Computed values

ZrN in P6_3/mmc, hexagonal, +1.5% isotropic strain within the (0001) plane by DFT-PBE (remark: doubtful) → average Fermi velocity 4.588 10⁵ m/s
FeCo in R-3m, rhombohedral by SevenNet-l3i5 (machine-learned potential) → formation enthalpy 0.0 eV atom⁻¹
Pd in Fm-3m, -2% biaxial strain in the (001) plane by DFT-r2SCAN → density of states within about 0.2 eV of the Fermi energy 1.995 states/eV per atom, average Fermi velocity 2.994 10⁵ m/s, strain energy 5.215 meV per atom, mean in-plane stress (negative in compression) -2.824 GPa
WMoS2Se2 in Pm by GW (G0W0@PBE) (remark: doubtful) → calculated minimum direct band gap 1.799 eV [observed: WMoS2Se2 (alloy, P63/mmc): optical gap 1.74 eV (nanostructure, UV-Vis absorbance)]
Na2Hg2CSe in P-6m2 by DFT (LDA) → formation enthalpy 0.5 eV atom⁻¹
CdMnSe2 in R3m by DFT-PBE (remark: not the ground state) → formation enthalpy -0.5 eV atom⁻¹
SrLaGaO4 in I4mm, -0.5% biaxial strain in the (100) plane by HSE06@PBE → calculated minimum direct band gap 5.471 eV
ZnPbSSe in P3m1, trigonal by HSE06@PBE → calculated minimum direct band gap 1.060 eV
trigonal Se, uniaxial [1-100] strain of -4.5%, laterally clamped by PBE+D3(BJ) → frequency of the lowest Γ-point optical mode (negative values denote imaginary frequencies) 131.1 cm⁻¹
TaTi2HfN4 in P3m1, trigonal by PET-OMAD-S (machine-learned potential) → elastic stiffness coefficient c44 117.8 GPa, ν (Hill average) 0.266, polycrystalline longitudinal sound velocity 6.598 km/s, speed of sound (shear waves, polycrystal) 3.723 km/s, Debye temperature derived from elastic moduli 570.5 K
hexagonal CdS, [11-20] axis strained uniaxially by -0.8% by DFT-PBEsol (remark: doubtful) → relative permittivity ε_r (electronic contribution, averaged over directions) 6.285, long-wavelength index of refraction (isotropic average) 2.507 [observed: unstrained CdS (P63mc): refractive index 2.34 (single crystal, typical approximate value); unstrained CdS (hexagonal, P63mc): electronic permittivity 5.3 (298 K)]
rutile NbO2 in P42/mnm by DFT-PBE → lattice parameter a 4.961 Å, unit-cell parameter c 2.917 Å, crystal density 5.779 g/cc, average nearest-neighbor distance 2.029 Å [observed: a = 4.846, c = 3.031 Å (rutile, high-temperature form), density 5.9 g/cm³ (rutile type)]